Simulation summary

DFT-PBEsol gives monoclinic YScGa2O6 (P2_1/c, no. 14) a density of 5.261 g/cm³, a mean distance to the nearest neighbour of 1.911 Å, a lattice constant a of 5.308 Å, a lattice constant b of 5.293 Å, a lattice constant c of 9.744 Å and a β of the conventional cell of 121.6 °.
PET-OMat-S (machine-learned potential) gives orthorhombic ZrGe3O8 (C222, no. 21) (+1% equibiaxial strain in (001)) a volume of 12 Å³/atom.
PBE0 predicts that MgTiSe3 (P4mm) has a calculated smallest direct gap of 2.768 eV.
r2SCAN+rVV10 predicts that monoclinic ordered Sn0.5Ge0.5S0.25Se0.75 (Pm, no. 6) (at 3 gigapascals) has a longest distance from Sn to its first shell of neighbours of 2.742 Å and a change in volume of -7.812 %.
DFT-r2SCAN gives cubic LiInPtSn (F-43m, no. 216) a lowest optical phonon at the zone centre (negative if imaginary) of 89.60 cm⁻¹.
rev-vdW-DF2 predicts that trigonal Zn3H4O5 (P-3m1, no. 164) has a bulk modulus of 65 GPa.
DFT (LDA) predicts that B1 magnesium monoxide (under uniaxial strain of +3% in the [111] direction) has a volume of 9 Å³/atom. In the lab, unstrained MgO (Fm-3m) shows a volume of 9.34 Å³/atom (296 K, diffraction).
DFT-PBE predicts that a 2D sheet of TiSnS4 (remark: doubtful: the gap is so narrow that the bands may be crossed or inverted) has a calculated band gap of 0.1 eV.
Tersoff (force field) predicts that monoclinic ordered Ge0.8125Si0.1875 (Cm, no. 8) (under uniaxial strain of -0.5% in the [010] direction) has a volume of 22 Å³/atom.
DFT (LDA) gives tetragonal SnSc2S2Te2 (I-4m2, no. 119) (remark: doubtful: it includes the strain energy of another functional's geometry) a formation energy of -1.1 eV/atom.
DFT-PBE predicts that monoclinic HfNb3Si3Ge (Pm, no. 6) (+1% axial strain along [010] at fixed cross-section) has a mean distance to the nearest neighbour of 2.559 Å, a shortest distance from Ge to its first shell of neighbours of 2.551 Å and a longest distance from Ge to its first shell of neighbours of 2.887 Å.
GW (G₀W₀@PBE) predicts that trigonal ordered MoS0.5Se1.5 (P3m1, no. 156) ([1-100]–[11-20] shear strain: +1.5%) has a calculated band gap of 1.1 eV.
PET-MAD-S 1.6 (machine-learned potential) gives Ga3AlPBi3 (Cm) a formation energy of -0.1 eV/atom.
GFN1-xTB (tight binding) gives α-Ti (P63/mmc) (remark: without LO-TO splitting) a highest zone-center phonon frequency of 303 cm-1.
DFT-PBE predicts that monoclinic ordered In0.5Ga0.5AlO3 (Cm, no. 8) has a hole mass (harmonic mean over directions) of 4.840 m_e.
DFT-r2SCAN predicts that CrN (P63/mmc) (on the lattice of MoN) has a net magnetic moment of 1.5 μB/atom.
rev-vdW-DF2 gives monoclinic V3MoSe6Te2 (Pm, no. 6) (lattice fixed to that of W3MoSe6Te2) a mean distance to the nearest neighbour of 2.527 Å and a mean distance from the V site to its 6 nearest neighbours of 2.540 Å.
DFT-PBEsol predicts that trigonal Sr2CaO3 (P-3m1, no. 164) (remark: without LO-TO splitting) has a highest zone-center phonon frequency of 466 cm-1.
GLLB-SC gives tetragonal ordered Hf0.75Zr0.25O2 (P-42m, no. 111) (under uniaxial strain of -3% in the [001] direction) a calculated band gap of 7.2 eV.
r2SCAN+rVV10 gives tetragonal ordered Mg0.5Cd0.5PbO2 (P4mm, no. 99) a volume of 16 Å³/atom.
DFT-PBEsol gives cubic Zr2CN (Fd-3m, no. 227) a formation energy of -1.5 eV/atom.
DFT-PBE predicts that B1 zirconium(III) nitride has a bulk modulus of 250 GPa. In experiments on it, the bulk modulus is 248 GPa.
DFT-PBEsol predicts that rhombohedral ordered In0.5GaAl0.5S3 (R3, no. 146) has a mean electron effective mass of 0.11 m_e.
revPBE predicts that monoclinic Zn2PbBi (Pm, no. 6) has a calculated band gap of 0.0 eV.
DFT-PBE gives tetragonal CaSn2Pb (P4/mmm, no. 123) a volume of 28 Å³/atom.
DFT-PBE gives monoclinic ordered Mg0.75Zn0.25S (Cm, no. 8) a lowest optical phonon at the zone centre (negative if imaginary) of 79.00 cm⁻¹, a mean electronic relative permittivity of 4.438 and a long-wavelength refractive index (mean over directions) of 2.107.
MACE-MPA-0 (machine-learned potential) gives cubic Sc2Ti2O7 (Fd-3m, no. 227) a bulk modulus of 192 GPa.
DFT-PBEsol gives cubic Y4ZnP4O (P-43m, no. 215) a lattice constant a of 5.845 Å, a density of 4.664 g/cm³ and a mean distance to the nearest neighbour of 2.268 Å.
MACE-MPA-0 (machine-learned potential) gives rhombohedral CuZn2GaSe4 (R3m, no. 160) (+1% equibiaxial strain in (0001)) an energy relative to the unstrained cell of 1.469 meV/atom and a mean in-plane stress, positive in tension of 0.977 GPa.
rigid-ion Morse (force field) gives monoclinic ordered Mg0.375Zn0.625O (Cm, no. 8) (under uniaxial strain of -1% in the [100] direction) a volume of 12 Å³/atom.
SevenNet-0 (machine-learned potential) predicts that monoclinic La2Y2N3F3 (Pm, no. 6) (under uniaxial strain of -1.6% in the [001] direction) has an energy relative to the unstrained cell of 1.073 meV/atom and a uniaxial stress, positive in tension of -1.237 GPa.
DFT-r2SCAN gives monoclinic Ni3GeSi2 (Pm, no. 6) (+2% axial strain along [001] at fixed cross-section) a mean distance to the nearest neighbour of 2.343 Å, a shortest distance from Ni to its first shell of neighbours of 2.315 Å and a longest distance from Ni to its first shell of neighbours of 2.797 Å.